Calculated properties

r²SCAN run on ordered MgS0.25Se0.75 (No. 221), -1.5% uniaxial strain along [001] finished: crystal density = 3.892 g/cm³, average nearest-neighbour interatomic distance = 2.660 angstrom, shortest Mg nearest-neighbour distance = 2.660 angstrom, largest Mg–ligand distance in the first coordination shell = 2.710 angstrom, mean lateral strain ε_lat = 0.358 %
GGA-PBEsol run on FeGa2 (No. 47) finished: crystal density = 7.316 g/cm³, average nearest-neighbour interatomic distance = 2.439 angstrom, lattice constant a = 2.599 angstrom, cell length b = 4.122 angstrom, cell length c = 4.139 angstrom, mean bond length between the Ga site and its 15 nearest neighbours = 3.079 angstrom
r²SCAN run on BaSrNi4 (Immm) finished: crystal density = 6.152 g/cm³, average nearest-neighbour interatomic distance = 2.598 angstrom, lattice constant a = 3.973 angstrom, cell length b = 6.889 angstrom, cell length c = 9.068 angstrom, mean bond length between the Ni site and its 3 nearest neighbours = 2.296 angstrom
GGA-PBEsol run on NaNbO2 (P63/mmc) finished: crystal density = 5.576 g/cm³, average nearest-neighbour interatomic distance = 2.195 angstrom, lattice constant a = 2.930 angstrom, cell length c = 11.85 angstrom, mean bond length between the O site and its 6 nearest neighbours = 2.252 angstrom; vs experiment: a = 2.955, c = 11.647 Å (diffraction)
r²SCAN run on ordered Rb0.5K1.5Se (No. 115) finished: crystal density = 2.541 g/cm³, average nearest-neighbour interatomic distance = 3.360 angstrom, lattice constant a = 5.504 angstrom, cell length c = 7.782 angstrom, mean bond length between the Se site and its 8 nearest neighbours = 3.370 angstrom
rVV10 run on ordered Hf0.5Ti0.5Se1.5Te0.5 (No. 156) finished: crystal density = 6.445 g/cm³, average nearest-neighbour interatomic distance = 2.684 angstrom, lattice constant a = 3.736 angstrom, cell length c = 12.59 angstrom, mean bond length between the Ti site and its 6 nearest neighbours = 2.620 angstrom
r²SCAN run on Ca4La3YZn4 (No. 8) finished: crystal density = 4.269 g/cm³, average nearest-neighbour interatomic distance = 3.110 angstrom, lattice constant a = 10.34 angstrom, cell length b = 10.34 angstrom, cell length c = 7.226 angstrom, conventional unit-cell parameter β = 111.0 degrees
r²SCAN run on ScYPt2 (No. 123) finished: crystal density = 11.24 g/cm³, average nearest-neighbour interatomic distance = 2.886 angstrom, lattice constant a = 3.361 angstrom, cell length c = 6.854 angstrom, mean bond length between the Sc site and its 14 nearest neighbours = 3.072 angstrom
r²SCAN run on Mo3In (No. 223) finished: crystal density = 10.10 g/cm³, average nearest-neighbour interatomic distance = 2.624 angstrom, lattice constant a = 5.097 angstrom, mean bond length between the In site and its 12 nearest neighbours = 2.849 angstrom
r²SCAN run on rhombohedral KNbO3 (No. 160) finished: crystal density = 4.594 g/cm³, average nearest-neighbour interatomic distance = 2.065 angstrom, lattice constant a = 5.680 angstrom, cell length c = 6.985 angstrom, mean bond length between the K site and its 6 nearest neighbours = 2.801 angstrom; vs experiment: KNbO3 (perovskite type): density 4.62 g/cm³ (X-ray cell volume)
r²SCAN run on TiCuSi2 (No. 129) finished: crystal density = 5.122 g/cm³, average nearest-neighbour interatomic distance = 2.484 angstrom, lattice constant a = 3.571 angstrom, cell length c = 8.522 angstrom, mean bond length between the Ti site and its 12 nearest neighbours = 2.727 angstrom
r²SCAN run on Y2Sc3N5 (R3m) finished: crystal density = 3.987 g/cm³, average nearest-neighbour interatomic distance = 2.130 angstrom, lattice constant a = 3.558 angstrom, cell length c = 43.62 angstrom, mean bond length between the Y site and its 4 nearest neighbours = 2.240 angstrom
HSE run on Cs3RbAu2HCl (No. 6) finished: crystal density = 4.340 g/cm³, average nearest-neighbour interatomic distance = 3.400 angstrom, lattice constant a = 8.530 angstrom, cell length b = 4.970 angstrom, cell length c = 8.708 angstrom, conventional unit-cell parameter β = 108.6 degrees
r²SCAN run on Sr3TaVO8 (No. 160) finished: crystal density = 5.329 g/cm³, average nearest-neighbour interatomic distance = 1.935 angstrom, lattice constant a = 5.786 angstrom, cell length c = 20.08 angstrom, mean bond length between the Ta site and its 4 nearest neighbours = 1.838 angstrom
r²SCAN run on HgZn5Te6 (No. 156) finished: crystal density = 6.030 g/cm³, average nearest-neighbour interatomic distance = 2.661 angstrom, lattice constant a = 4.369 angstrom, cell length c = 21.54 angstrom, mean bond length between the Te site and its 4 nearest neighbours = 2.683 angstrom
r²SCAN run on Na3VS2Se2 (No. 35) finished: crystal density = 1.714 g/cm³, average nearest-neighbour interatomic distance = 2.423 angstrom, lattice constant a = 9.493 angstrom, cell length b = 10.08 angstrom, cell length c = 6.926 angstrom, mean Na–neighbor distance (4 nearest neighbors) = 2.838 angstrom
r²SCAN run on Hg3SSe2 (No. 156) finished: crystal density = 7.721 g/cm³, average nearest-neighbour interatomic distance = 2.629 angstrom, lattice constant a = 4.310 angstrom, cell length c = 21.17 angstrom, mean bond length between the Hg site and its 4 nearest neighbours = 2.643 angstrom
r²SCAN run on Na2Li2SnO4 (No. 12) finished: crystal density = 3.801 g/cm³, average nearest-neighbour interatomic distance = 2.038 angstrom, lattice constant a = 10.94 angstrom, cell length b = 3.186 angstrom, cell length c = 7.720 angstrom, conventional unit-cell parameter β = 128.0 degrees
r²SCAN run on Rb2ThPbSeS3 (No. 6) finished: crystal density = 5.220 g/cm³, average nearest-neighbour interatomic distance = 2.973 angstrom, lattice constant a = 7.502 angstrom, cell length b = 4.326 angstrom, cell length c = 8.087 angstrom, conventional unit-cell parameter β = 107.8 degrees
r²SCAN run on Ni4SeTe3 (R3m) finished: crystal density = 6.730 g/cm³, average nearest-neighbour interatomic distance = 2.381 angstrom, lattice constant a = 3.923 angstrom, cell length c = 38.69 angstrom, mean bond length between the Ni site and its 4 nearest neighbours = 2.415 angstrom
r²SCAN run on MgZn2Te3 (No. 44) finished: crystal density = 4.918 g/cm³, average nearest-neighbour interatomic distance = 2.671 angstrom, lattice constant a = 4.393 angstrom, cell length b = 13.22 angstrom, cell length c = 6.252 angstrom, mean bond length between the Te site and its 4 nearest neighbours = 2.700 angstrom
GGA-PBEsol run on ordered HgS0.2Se0.8 (No. 139) finished: crystal density = 10.06 g/cm³, average nearest-neighbour interatomic distance = 2.770 angstrom, lattice constant a = 3.973 angstrom, cell length c = 28.24 angstrom, mean bond length between the Hg site and its 6 nearest neighbours = 2.814 angstrom
r²SCAN run on Hg4ZnSTe4 (Cm) finished: crystal density = 7.351 g/cm³, average nearest-neighbour interatomic distance = 2.650 angstrom, lattice constant a = 14.85 angstrom, cell length b = 4.496 angstrom, cell length c = 10.96 angstrom, conventional unit-cell parameter β = 119.4 degrees
r²SCAN run on ZrTa2Rh9 (P-3m1) finished: crystal density = 13.02 g/cm³, average nearest-neighbour interatomic distance = 2.720 angstrom, lattice constant a = 5.494 angstrom, cell length c = 6.729 angstrom, mean Ta–neighbor distance (12 nearest neighbors) = 2.738 angstrom, mean Zr–neighbor distance (12 nearest neighbors) = 2.765 angstrom